First-principles data

According to DFT (PBEsol), MgSnCl6 (space group R-3) has a calculated density of 3.160 g/cm^3, an avg. NN distance rNN of 2.466 angstrom, a lattice constant a of 6.194 angstrom, a cell parameter along the c axis of 16.88 angstrom and an average distance from the Sn site to its 6 nearest neighbors of 2.459 angstrom.
According to r2SCAN+rVV10, rhombohedral SiP (space group No. 160) has a cell volume per atom of 20.5 Å³/atom. Experimentally, SiP (Cmc21) has a volume of 20.64 Å³/atom (293 K, diffraction).
According to mBEEF, tetragonal In₂Al₂P₃As (space group No. 115) (uniaxially strained by +1.5% along [110]) has a strain-induced change in total energy of 1.242 meV atom⁻¹ and a uniaxial stress σ (positive in tension) of 1.208 GPa.
At the EAM (force field) level, cubic AlPtCu₄ (space group No. 216) shows a G_VRH of 56.90 GPa, a VRH-averaged elastic modulus E of 149.4 GPa, an elastic constant C11 of 192.4 GPa, an elastic constant C12 of 103.6 GPa, an elastic constant C44 of 67.14 GPa and a νH of 0.313.
According to DFT (PBEsol), monoclinic Na₂HOBr (space group No. 11) has a cell volume per atom of 16.5 Å³/atom.
At the PET-OMAD-S (machine-learned potential) level, Al7As2Sb5 (space group R3m) shows an elastic constant C44 of 26.64 GPa, a νH of 0.271, an empirical Vickers hardness estimate of 4.449 GPa, a polycrystalline longitudinal sound velocity of 4.771 km s⁻¹, a transverse elastic wave velocity in the polycrystal of 2.675 km s⁻¹ and a Debye temperature from elastic constants of 294.4 K.
At the DFT-LDA level, CaRhCoP2 (space group I-4m2) shows a ΔHf of -1.01 eV per atom.
At the r2SCAN meta-GGA level, cubic TiAl₃ (space group No. 221) (under an applied pressure of 12 GPa) shows a lattice constant a of 3.842 angstrom, a calculated density of 3.771 g/cm^3, an avg. NN distance rNN of 2.717 angstrom and an average distance from the Ti site to its 12 nearest neighbors of 2.717 angstrom. As measured, TiAl3 (D0_22, I4/mmm) at ambient pressure has a density of 3.369 g/cm³. As measured, TiAl3 (metastable L1_2, AuCu3 type, Pm-3m) at ambient pressure has a = 3.972 Å (made by splat cooling).
According to HSE06 hybrid DFT, zinc-blende BeSe (space group F-43m) has a calculated band-gap energy of 3.52 eV. Experiment gives it a band gap of 4.0 eV.
According to HSE06 hybrid DFT, tetragonal NbVMo₂ (space group No. 123) has a ΔHf of -0.09 eV per atom.
At the r2SCAN+SOC level, tetragonal Ti₄TaPd₃ (space group No. 123) shows an electronic DOS in a window of about ±0.2 eV centered on the Fermi energy of 1.074 states/eV per atom.
At the DFT (PBEsol) level, orthorhombic YScN₂ (space group No. 59) (ε_biax = +0.75% in the (001) plane) (remark: without LO-TO splitting) shows a maximum zone-center phonon frequency (no LO-TO splitting) of 572 cm-1.
At the DFT (PBEsol) level, rhombohedral AgCl₃ (space group No. 166) shows a cell volume per atom of 25.4 Å³/atom.
At the r2SCAN meta-GGA level, rhombohedral MgCu₃S₂Te₂ (space group No. 160) shows an electronic DOS in a window of about ±0.2 eV centered on the Fermi energy of 0.552 states/eV per atom.
At the r2SCAN meta-GGA level, orthorhombic MnHgS₂ (space group No. 26) (remark: not the ground state; without LO-TO splitting) shows a maximum zone-center phonon frequency (no LO-TO splitting) of 301 cm-1.
At the AM05+SOC level, tetragonal SrMgAl₃ (space group No. 119) (remark: doubtful: it includes the strain energy of another functional's geometry) shows a ΔHf of -0.14 eV per atom.
According to HSE06+D3(BJ), triclinic InHSe (space group No. 2) has a ΔHf of -0.37 eV per atom.
According to HSE06 hybrid DFT, CuAu-ordered CuInS₂ (ε_biax = -1% in the (001) plane) has a calculated band-gap energy of 1.23 eV. In the lab, unstrained CuInS2 (I-42d) shows a band gap of 1.54 eV (direct).
According to DFT-LDA, orthorhombic RhCu₂Al₃ (space group No. 65) (remark: doubtful: it includes the strain energy of another functional's geometry) has a ΔHf of -0.53 eV per atom.
According to DFT (PBEsol), cubic TiAgCuSn (space group No. 216) has a minimum optical phonon frequency ω_min at the Γ point (imaginary modes negative) of 114.8 cm-1.
At the r2SCAN meta-GGA level, VPt (space group P4/mmm) (remark: without LO-TO splitting) shows a maximum zone-center phonon frequency (no LO-TO splitting) of 230 cm-1.
According to HSE06 hybrid DFT, rhombohedral Ga₄C₃ (space group No. 166) has an electron band mass of 0.22 m_e.
At the CAM-B3LYP level, Ag3In2GaO6 (space group C2/m) (remark: doubtful: it includes the strain energy of another functional's geometry) shows an AgInO₂–AgGaO₂ mixing energy (R-3m endmembers as reference) of 14.47 meV atom⁻¹.
At the optPBE-vdW level, tetragonal WRh₂Al₃ (space group No. 123) shows an electronic DOS in a window of about ±0.2 eV centered on the Fermi energy of 0.651 states/eV per atom.